DFT results

BLYP predicts that monoclinic AlScAg₂S₂Te₂ (space group No. 5) has a computed band gap of 1.18 eV.
HSE06 hybrid DFT predicts that MnGeSe4 (space group P2/m) (spins alternating (100) planes) has a magnetic moment of 0.00 μB/atom.
DFT (PBEsol) gives monoclinic FeY₂C₂ (space group No. 12) a formation energy of -0.35 eV/atom.
r2SCAN+SOC gives orthorhombic In₃HgZn₂Ba₆ (space group No. 71) (remark: doubtful: it includes the strain energy of another functional's geometry) a formation energy of -0.43 eV/atom.
PET-OMat-S (machine-learned potential) predicts that tetragonal OsRuLaSi₂ (space group No. 119) (remark: without LO-TO splitting) has a highest zone-center phonon of 386 cm-1.
PET-OMat-S (machine-learned potential) gives cubic Fe₂Ca₆O (space group No. 225) a lowest optical phonon at the zone centre (negative if imaginary) of -33.53 cm⁻¹.
MGGAC gives V5MnFe4 (space group P4/mmm) (+3% biaxial strain in the (001) plane, other dimensions held) (remark: doubtful) a density of states within about 0.2 eV of the Fermi level of 0.774 states/eV per atom, a spin polarisation near the Fermi level of 27.17 % and a largest spin moment on one atom of 2.476 μB.
HSE06+D3 gives monoclinic C₂N₄O₄S₃ (space group No. 15) (at a pressure of 3 GPa) a volume of 13.3 Å³/atom. Experimentally, C2N4O4S3 (C2/c) at ambient pressure has a volume of 15.61 Å³/atom (293 K, diffraction).
DFT (PBEsol) predicts that tetragonal Sc₃AgAs₂Te₂ (space group No. 115) has an electron effective mass of 0.88 m_e.
optB88-vdW predicts that t-lanthanum vanadate has an electron effective mass of 1.24 m_e.
DFT (PBEsol) gives Fe5Co2Sn (space group I4/mmm) a magnetic moment of 1.90 μB/atom.
HSE06 hybrid DFT predicts that monoclinic ZnCd₅S₂Te₄ (space group No. 8) has a formation energy of -0.62 eV/atom.
B1WC gives orthorhombic NaCs₃Te₄ (space group No. 71) a computed band gap of 1.18 eV.
PBEsol+SOC gives hexagonal Co₃Mn₂Si (space group No. 194) (with the lattice vectors of Ti₂Co₃Si) a density of states within about 0.4 eV of the Fermi level of 1.143 states/eV per atom, a largest spin moment on one atom of 3.316 μB and a largest orbital moment on one atom, in size of 0.066 μB.
PBEsol+D3 predicts that monoclinic C₆H₁₀Se₆ (space group No. 5) (at a pressure of 6 GPa) has an electron effective mass of 1.07 m_e.
EV93 gives trigonal RhBaO₆Br (space group No. 149) (remark: doubtful) a mean electronic relative permittivity of 8.435 and a long-wavelength refractive index (mean over directions) of 2.904.
MACE-MPA-0 (machine-learned potential) gives tetragonal scandium pyrogermanate (space group No. 96) a volume of 11.9 Å³/atom.
SevenNet-0 (machine-learned potential) gives Gd3O2F4 (space group I4/mmm) a formation energy of -3.55 eV/atom.
PBEsol+SOC predicts that tetragonal Ni₄Pd₃Pt (space group No. 139) (-3% equibiaxial strain in (001)) has a density of states within about 0.2 eV of the Fermi level of 1.562 states/eV per atom, a largest spin moment on one atom of 0.701 μB and a largest orbital moment on one atom, in size of 0.088 μB.
DFT (PBEsol) gives tetragonal NiPt₅As (space group No. 123) a formation energy of -0.10 eV/atom.
PET-MAD-S 1.6 (machine-learned potential) predicts that Ti2Si2MoC5 (space group P3m1) (P3m1 order with 12% unlike pairs) has a volume of 11.9 Å³/atom.
MACE-MPA-0 (machine-learned potential) gives FeCo5Al2 (space group I4/mmm) a volume of 11.6 Å³/atom.
PET-OMat-S (machine-learned potential) gives LuWN3 (space group R3c) a formation energy of -1.07 eV/atom.
DFT (PBEsol) gives TaMnRh6 (space group P4/mmm) a volume of 13.8 Å³/atom.